Simulation summary

Formula	Symmetry	experiment	Method	Result
AcNbO4	I4_1/a, No. 88	-	hybrid DFT (HSE06)	theoretical smallest direct band-gap energy Eg,dir 6.08 eV
Ba(OH)F·H2O	Pmm2	-	r2SCAN+rVV10	theoretical smallest direct band-gap energy Eg,dir 5.61 eV
ZnHfNb2N4	Pnnm, No. 58	-	DFT (r2SCAN)	theoretical smallest direct band-gap energy Eg,dir 0.34 eV
RaSrI4	P2_1, No. 4	-	HSEsol	theoretical smallest direct band-gap energy Eg,dir 4.68 eV; density ρ 5.06 g/cm3
AlMoO3	R-3, No. 148	-	DFT (r2SCAN)	theoretical smallest direct band-gap energy Eg,dir 1.66 eV
LiAu2As	C2, No. 5	-	DFT (r2SCAN)	theoretical smallest direct band-gap energy Eg,dir 0.83 eV
Ag2PdCl6	Pnnm, No. 58	-	hybrid DFT (HSE06)	theoretical smallest direct band-gap energy Eg,dir 1.06 eV
TlCuO	I-4, No. 82	-	hybrid DFT (HSE06)	theoretical smallest direct band-gap energy Eg,dir 1.73 eV
NaCoS2	Fd-3m, No. 227	-	hybrid DFT (HSE06)	theoretical smallest direct band-gap energy Eg,dir 2.38 eV
xenotime YPO4	I41/amd	optical gap = 8.55 eV (powder, 7 K, exciton peak in VUV luminescence excitation spectrum)	DFT (r2SCAN)	theoretical smallest direct band-gap energy Eg,dir 6.79 eV
WSb2O6	Pc, No. 7	WSb2O6 (P-1): band gap = 2.42 eV (nanostructure, UV-vis absorption edge of a suspension)	hybrid DFT (HSE06)	theoretical smallest direct band-gap energy Eg,dir 2.79 eV
K2MnVF6	R-3, No. 148	-	hybrid DFT (HSE06)	theoretical smallest direct band-gap energy Eg,dir 3.58 eV
Tl2PbZrSe4	C2/c, No. 15	-	hybrid DFT (HSE06)	theoretical smallest direct band-gap energy Eg,dir 1.74 eV
Ag3VSe4	P-43m, No. 215	-	hybrid DFT (HSE06)	theoretical smallest direct band-gap energy Eg,dir 1.81 eV
LaAuO3	C2/c	-	hybrid DFT (HSE06)	theoretical smallest direct band-gap energy Eg,dir 3.23 eV; density ρ 8.54 g/cm3; formation energy ΔEcp relative to the most competing phases 43 meV/atom
calcite-type nickel carbonate	-	-	r2SCAN+U	theoretical smallest direct band-gap energy Eg,dir 4.12 eV
FrCs2Cd3As3	P-62m, No. 189	-	HSEsol	theoretical smallest direct band-gap energy Eg,dir 0.47 eV; density ρ 5.68 g/cm3; formation energy ΔEcp relative to the most competing phases 43 meV/atom
beta-copper iodide	P6_3mc, No. 186	CuI (F-43m): band gap = 3.0 eV (approximate)	hybrid DFT (HSE06)	theoretical smallest direct band-gap energy Eg,dir 2.76 eV
CuMoCl5	C2/m, No. 12	-	r2SCAN+rVV10	theoretical smallest direct band-gap energy Eg,dir 0.50 eV
NaAuSe	Cmcm, No. 63	-	hybrid DFT (HSE06)	theoretical smallest direct band-gap energy Eg,dir 2.89 eV
BeGa3SbTe4	P1	-	hybrid DFT (HSE06)	theoretical smallest direct band-gap energy Eg,dir 2.03 eV
lithium aluminum disulfide (LiAlS2)	P4_12_12, No. 92	-	hybrid DFT (HSE06)	theoretical smallest direct band-gap energy Eg,dir 5.04 eV
RbLiBeF4	Pna2_1, No. 33	-	PBE0	theoretical smallest direct band-gap energy Eg,dir 9.76 eV; density ρ 2.88 g/cm3; formation energy ΔEcp relative to the most competing phases -8 meV/atom
Pb3Te2Se	P-3m1, No. 164	-	hybrid DFT (HSE06)	theoretical smallest direct band-gap energy Eg,dir 1.01 eV
Ag2PdBr6	P-31m, No. 162	-	hybrid DFT (HSE06)	theoretical smallest direct band-gap energy Eg,dir 0.95 eV
AgBiHf2O6	Pmc2_1, No. 26	-	hybrid DFT (HSE06)	theoretical smallest direct band-gap energy Eg,dir 3.92 eV
LiBi(CO3)2	C2, No. 5	-	hybrid DFT (HSE06)	theoretical smallest direct band-gap energy Eg,dir 5.58 eV; density ρ 4.63 g/cm3
Rb2AgPS4	Ibam, No. 72	Rb2AgPS4 (P-1): band gap = 2.6 eV (298 K, diffuse reflectance)	hybrid DFT (HSE06)	theoretical smallest direct band-gap energy Eg,dir 3.03 eV
Rb2Nb3Tc3Te6	Pm, No. 6	-	hybrid DFT (HSE06)	theoretical smallest direct band-gap energy Eg,dir 0.59 eV
Cs3AsO4	Pmmn	-	DFT (PBE)	theoretical smallest direct band-gap energy Eg,dir 3.41 eV
TiBrClF	P42mc	-	r2SCAN+rVV10	theoretical smallest direct band-gap energy Eg,dir 0.65 eV
Hg2SnSe4	I-4, No. 82	-	hybrid DFT (HSE06)	theoretical smallest direct band-gap energy Eg,dir 1.04 eV